tetragonal Ba6Zn6HfS14 in I4/mcm, no. 140 by DFT-r2SCAN => mean Ba Bader volume 27.0 Å³, mean Zn Bader volume 12.4 Å³, mean Hf Bader volume 12.1 Å³, mean S Bader volume 29.6 Å³
triclinic C26H24Cl2FeN8O10S2 in P-1, no. 2 by r2SCAN+rVV10 => EFG tensor eigenvalue Vzz for Cl 1.25 ×10²¹ V/m², chlorine electric field gradient (EFG) asymmetry parameter 0.24, Cl NQCC (absolute value) 2.48 MHz, highest zero-field quadrupole resonance frequency of the Cl nuclei 1.25 MHz
Sb4O5Br2 in P21/c by DFT-r2SCAN => mean Sb Bader volume 21.1 Å³, mean O Bader volume 15.0 Å³, mean Br Bader volume 36.9 Å³
CoWO3F2 in Cmcm by r2SCAN+U => effective mass of holes in the c direction 5.4 mₑ, a-axis hole effective mass 6.1 mₑ
monoclinic La2Cl3 in C2/m, no. 12 by r2SCAN+rVV10 => mh* along b 1.9 mₑ, mh* along [10−1] 4.9 mₑ, m* of holes at 24° from the normal to (001) 8.6 mₑ
iota-phase Ce7O12 by r2SCAN+U => atomic volume 15.7 Å3/atom; vs lab value: volume = 15.64 Å³/atom (diffraction)
Sr2RhIrSn4 in Amm2, 119Sn Mössbauer spectrum by DFT-r2SCAN => average isomer shift relative to CaSnO3 or SnO2 1.89 mm/s
Tl3CeY2S6 in C2/m by r2SCAN+rVV10 shifted to the HSE06 gap => static refractive index n(0) 2.36, high-frequency relative permittivity 5.58, real refractive index (589 nm) 2.46, double refraction at long wavelengths 0.046, refractive-index anisotropy at 589 nm 0.052, direct optical absorption onset E_onset at 1 μm⁻¹ 2.79 eV
orthorhombic Rh2TaGe in Cmcm, no. 63 by DFT-r2SCAN => spectral reflectance R(λ) at 450 nm 53 %, spectral reflectance R(λ) at 550 nm 51 %, spectral reflectance R(λ) at 633 nm 49 %, spectral reflectance R(λ) at 650 nm 49 %
monoclinic KAu2F7 in C2/c, no. 15 by r2SCAN + spin-orbit coupling => spin splitting ΔEVB 0.00 meV, VB spin-splitting coefficient α 0.00 eV Å, spin splitting of the conduction band 0.00 meV, spin-splitting coefficient αCB 0.00 eV Å
orthorhombic Fr2TlCoF6 in Immm, no. 71 by r2SCAN+U => density of states effective mass for electrons 25 mₑ, effective conduction band density of states (300 K) 3.1e+21 per cm³, splitting between the lowest CB and the next like-spin CB 0.24 eV, hole mass 1.1 mₑ, valence band DOS mass 1.4 mₑ, 300 K effective density of valence-band states NV 4e+19 per cm³
cubic AuIn5Se8 in F-43m, no. 216 by r2SCAN+rVV10 => E_form -0.59 eV/atom
orthorhombic CaNiFeO(PO4)2 in Pnma, no. 62 by r2SCAN+U => magnetisation μ0M 0.28 T
orthorhombic Sc3Pt4Sn4 in Immm, no. 71 by DFT-r2SCAN => Fermi-level DOS projected onto Sc 3d orbitals (per eV per Sc atom) 0.71, Fermi-level DOS projected onto Pt 5d orbitals (per eV per Pt atom) 0.23, Fermi-level DOS projected onto Sn 5s orbitals (per eV per Sn atom) 0.016, Fermi-level DOS projected onto Sn 5p orbitals (per eV per Sn atom) 0.28
tetragonal MgVNi2 in P4/mmm, no. 123 by DFT-r2SCAN => absorption cross section per unit volume of a small sphere in water from 400 to 700 nm 10 μm²/μm³, absorption cross section per unit volume of a small sphere in water from 700 to 1350 nm 4.8 μm²/μm³
Sn6As5 in C2/m by r2SCAN+rVV10 => Fermi-level DOS projected onto Sn 5s orbitals (per eV per Sn atom) 0.12, Fermi-level DOS projected onto Sn 5p orbitals (per eV per Sn atom) 0.24, Fermi-level DOS projected onto As 4s orbitals (per eV per As atom) 0.029, Fermi-level DOS projected onto As 4p orbitals (per eV per As atom) 0.33